Simulation summary

orthorhombic CuCaOSe (Pmmm); LDA; volume per atom: 17.5 Å3/atom
tetragonal Sb2Ba2CuO6 (I4/mmm); MACE-MPA-0 (machine-learned potential); volume per atom: 17.2 Å3/atom
hexagonal Rh2Th (P63/mmc); r2SCAN; volume per atom: 18.9 Å3/atom [lab value: volume = 18.09 Å³/atom (diffraction)]
cubic Al2RhRu (Fm-3m); PET-MAD-S 1.6 (machine-learned potential); volume per atom: 13.3 Å3/atom
monoclinic NbLaBa2O6 (C2/m); r2SCAN; volume per atom: 16.2 Å3/atom [lab value: volume = 16.10 Å³/atom (diffraction)]
hexagonal diamond elemental tin (P63/mmc); GFN1-xTB (tight binding); volume per atom: 34.5 Å3/atom [lab value: Sn (I41/amd): volume = 27.06 Å³/atom (298 K, diffraction)]
hexagonal CrVN2 (P63/mmc); PBE (remark: doubtful); volume per atom: 8.4 Å3/atom
tetragonal AlGa4SbAs4 (I-4m2); GFN1-xTB (tight binding); volume per atom: 24.5 Å3/atom
NaCl-type lanthanum monotelluride, biaxial ε∥ = -1.5%, (110) plane; r2SCAN; volume per atom: 33.6 Å3/atom [lab value: unstrained LaTe (Fm-3m): volume = 33.32 Å³/atom (diffraction)]
rhombohedral Pb5As (R32); PBE; volume per atom: 29.6 Å3/atom
Ge3SiO8 (Cmmm), +0.5% biaxial strain in the (100) plane; PET-OMat-S (machine-learned potential); volume per atom: 9.4 Å3/atom
Ir2ZnB2 (I4/mmm); PET-OMAD-S+D3(BJ) (machine-learned potential); volume per atom: 10.7 Å3/atom [lab value: volume = 11.08 Å³/atom (diffraction)]
hcp indium metal, initial structure: hcp; PET-OMat-S (machine-learned potential); volume per atom: 27.8 Å3/atom [lab value: In (I4/mmm): volume = 25.49 Å³/atom (diffraction)]
LaLuO3 (Pnma); PBE; volume per atom: 14.7 Å3/atom
NbGe (F-43m); r2SCAN; volume per atom: 24.7 Å3/atom
Gd3Cu6Ga2 (Im-3m); PBE+U; volume per atom: 17.8 Å3/atom